At the PBEsol level, a rhombohedral La<sub>2</sub>SbBi(11-20) slab (R-3m, rhombohedral) (6.9 Å thick layer) shows a work function of 3.50 eV.
At the PET-OMAD-S (machine-learned potential) level, an orthorhombic TiTaC(110) slab (Imma, orthorhombic) (8.7 Å thick layer) shows a surface energy γ of 2.34 J m⁻².
According to PBEsol, a hexagonal LaCu<sub>2</sub>(11-20) slab (P6/mmm, hexagonal) (8.5 Å thick layer) has a density of electronic states g(E) within roughly 0.2 eV on either side of the Fermi level of 0.852 states/eV per atom.
According to PET-OMat-S (machine-learned potential), hexagonal CoFe (P-6m2, hexagonal) (remark: not the ground state) has an average volume per atom of 10.0 Å^3/atom. In experiments on CoFe (Pm-3m), the volume is 11.66 Å³/atom (diffraction).
At the r2SCAN+rVV10 level, rock-salt thorium mononitride (Fm-3m, cubic) shows a calculated band gap E<sub>g</sub> of 0.00 eV.
According to PET-MAD-S 1.6 (machine-learned potential), an ultrathin sheet of rhombohedral GST124 (R3m, rhombohedral) (1-layer) (remark: doubtful: it includes the strain energy of another functional's geometry) has a heat of formation of -0.09 eV per atom.
According to PBEsol, a neutral N interstitial in cubic cobalt (Fm-3m, cubic) (27-atom cell, μ<sub>i</sub> = μ<sub>i</sub>(pure element)) has an E<sub>form</sub> of -0.01 eV.
At the SevenNet-l3i5+D3(BJ) (machine-learned potential) level, cubic ordered Ba<sub>0.5</sub>Sr<sub>0.5</sub>TiO<sub>3</sub> (Fm-3m, cubic) shows an average volume per atom of 12.5 Å^3/atom.
At the PBEsol level, hexagonal La2O3 (P-3m1) shows a heat of formation of -3.52 eV per atom. As measured, it has a formation enthalpy of -1793.7 kJ/mol (A-type, 298 K).
According to PET-MAD-S 1.6 (machine-learned potential), orthorhombic ordered In<sub>0.75</sub>Al<sub>0.25</sub>Te (Cmcm, orthorhombic) has an average volume per atom of 33.0 Å^3/atom.
At the r2SCAN+D4 level, tetragonal ordered Zn<sub>0.25</sub>Cd<sub>0.75</sub>Se (I-42m, tetragonal) shows a G<sub>VRH</sub> of 14.78 GPa and a Young's modulus (Voigt–Reuss–Hill average) of 37.79 GPa.
According to r²SCAN, CsCl-type SiCo has a maximum local spin moment of 0.992 Bohr magnetons.
According to LDA, an ultrathin sheet of monoclinic silver fluorosulfate (C2/m, monoclinic) (layer count 2) has a valence band maximum below the vacuum level of 7.04 eV.
According to rev-vdW-DF2, a sheet of BN (P-6m2) (4 layers) has a mean nearest-neighbour (NN) spacing of 1.450 Å, a separation of the outermost nuclei along the surface normal of 9.839 Å and an average interlayer distance d of 3.280 Å.
At the PBEsol level, a tetragonal LiBeAs(100) slab (P4/nmm, tetragonal) (7.5 Å thick layer) shows a valence band maximum below the vacuum level of 4.17 eV.
At the PBE+D3 level, a neutral Li-site vacancy in tetragonal ordered Na<sub>0.5</sub>Li<sub>0.5</sub>Ba<sub>0.75</sub>Sr<sub>0.25</sub>H<sub>3</sub> (P-4m2, tetragonal) (calculated in a cell of 40 atoms) shows a calculated largest energy gap near the Fermi level of 1.983 eV and a calculated HOMO-LUMO gap of 0.000 eV.